MEAM (force field) predicts that MnNi5 [P-62m] has an elastic constant C44 of 68.15 GPa, a Poisson's ratio (Hill average) of 0.309, a longitudinal speed of sound in a polycrystal of 5.827 km/s, a transverse speed of sound in a polycrystal of 3.064 km/s and an elastic Debye temperature of 455.9 K.
DFT (r2SCAN) gives the La-Pt-Ga compound LaPtGa₃ [I4mm, tetragonal] a volume of 20.0 Å³ per atom.
DFT (PBEsol) gives Cu₂HgGeSe₂Te₂ [Amm2, orthorhombic] (+1.2% uniaxial deformation along [100]) an energy relative to the unstrained cell of 0.626 meV/atom and a uniaxial stress, positive in tension of 0.661 GPa.
PBEsol+D3(BJ) predicts that Bi₆O₈Te [R-3, rhombohedral] (remark: doubtful: it includes the strain energy of another functional's geometry) has a formation energy of -1.06 eV per atom.
OFR2 predicts that Ruddlesden-Popper Ba₂ZrO₄ (uniaxial ε_[001] = +3%, ε⊥ = 0) has an onset of strong absorption (10 per μm) of 4.178 eV, a reflectance at 589 nm of 14.41 %, a refractive index at 589 nm of 2.224, an extinction coefficient at 589 nm of 0.000, a refractive index at 193 nm of 2.127 and an extinction coefficient at 193 nm of 1.058.
r2SCAN-L gives FeHgO (iron mercury oxide) [C2/m, monoclinic] (NSP calculation) a density of states within about 0.2 eV of the Fermi level of 0.912 states/eV per atom.
DFT (LDA) predicts that Ni₅SnS₂ (nickel tin sulfide) [I4/mmm, tetragonal] has a density of states within about 0.2 eV of the Fermi level of 0.688 states/eV per atom.
PET-OMat-S (machine-learned potential) gives CaOsCoC₂ (calcium osmium cobalt carbide) [I-4m2, tetragonal] (remark: without LO-TO splitting) a highest zone-center phonon of 569 cm⁻¹.
PET-OMat-S (machine-learned potential) predicts that RePtS₂Se₂ [Pm, monoclinic] (remark: doubtful: it includes the strain energy of another functional's geometry) has a formation energy of -0.18 eV per atom.
PET-OMat-S (machine-learned potential) gives the Ru-Mo-Al-Co compound Ru₂MoAl₇Co [Cm, monoclinic] a bulk modulus of 148 GPa.
GLLB-SC gives open-framework Si (Si24) (+1.6% uniaxial deformation along [001]) a calculated smallest direct gap of 1.032 eV. Experiment gives unstrained Si (Cmcm) a smallest direct gap of 1.51 eV (single crystal, optical absorption).
evGW0@r2SCAN predicts that Hf₂Te₃SeCl₄ [Cm, monoclinic] (at the lattice parameters of Hf₂Te₃SCl₄) has a calculated smallest direct gap of 1.718 eV.
PET-MAD-S 1.6 (machine-learned potential) predicts that NaCaYF6 [P3] has a formation energy of -4.13 eV per atom.
WC gives RbErS2 [R-3m] (at 6 GPa) a magnetic moment of 0.75 μB per atom.
DFT (r2SCAN) gives K₂Na₃Br₅ (potassium sodium bromide) [C2/m, monoclinic] a mean distance from the Na site to its first shell of neighbours of 2.924 Å.
HSE06+D3(BJ) predicts that HfW₂O₈ (hafnium tungsten oxide) [P-3m1, trigonal] has a calculated smallest direct gap of 5.162 eV.
PET-OMat-S (machine-learned potential) predicts that PtPbH₆ (platinum lead hydride) [R-3m, rhombohedral] (remark: without LO-TO splitting) has a highest zone-center phonon of 2121 cm⁻¹.
DFT (PBEsol) gives Hf3Zr6Ti3Fe2Se4 [P31m] (at 3 GPa) a density of states within about 0.4 eV of the Fermi level of 0.789 states/eV per atom.
DFT (PBEsol) gives CoPdB₂ (cobalt palladium boride) [Pmc2₁, orthorhombic] a density of states within about 0.2 eV of the Fermi level of 0.568 states/eV per atom, a shear modulus (Hill average) of 90.60 GPa, a Young's modulus (Hill average) of 243.6 GPa, a Poisson's ratio (Hill average) of 0.344, a longitudinal speed of sound in a polycrystal of 6.628 km/s and a transverse speed of sound in a polycrystal of 3.229 km/s.
DFT (PBEsol) predicts that SrPdNiAl5 [Imm2] has a density of states within about 0.2 eV of the Fermi level of 0.334 states/eV per atom, a shear modulus (Hill average) of 50.77 GPa, a Young's modulus (Hill average) of 126.6 GPa, a Poisson's ratio (Hill average) of 0.247, a longitudinal speed of sound in a polycrystal of 5.799 km/s and a transverse speed of sound in a polycrystal of 3.361 km/s.
DFT (PBEsol) gives the Li-Ni compound LiNi₂ [Fd-3m, cubic] a density of states within about 0.2 eV of the Fermi level of 0.807 states/eV per atom, a shear modulus (Hill average) of 68.77 GPa, a Young's modulus (Hill average) of 172.9 GPa, an elastic constant C11 of 188.4 GPa, an elastic constant C12 of 83.99 GPa and an elastic constant C44 of 82.68 GPa.
MACE-MPA-0 (machine-learned potential) predicts that Mn₂SSe [I4₁/amd, tetragonal] (remark: not the ground state) has a shear modulus (Hill average) of 29.93 GPa, a Young's modulus (Hill average) of 75.57 GPa, an elastic constant C11 of 101.2 GPa, an elastic constant C12 of 25.88 GPa, an elastic constant C13 of 26.99 GPa and an elastic constant C33 of 116.3 GPa.
DFT (PBEsol) gives Y₂ScAlN₄ (yttrium scandium aluminum nitride) [C2/m, monoclinic] a lattice constant a of 10.68 Å, a lattice constant b of 3.236 Å, a lattice constant c of 5.658 Å, a density of 5.264 g/cm³, a mean distance to the nearest neighbour of 2.241 Å and a β of the conventional cell of 99.35 °.
HSE06+D3 gives C₈H₉NTe [P-1, triclinic] a density of 1.920 g/cm³, a mean distance to the nearest neighbour of 1.161 Å, a lattice constant a of 6.456 Å, a lattice constant b of 8.513 Å, a lattice constant c of 8.409 Å and a mean distance from the Te site to its first shell of neighbours of 2.019 Å.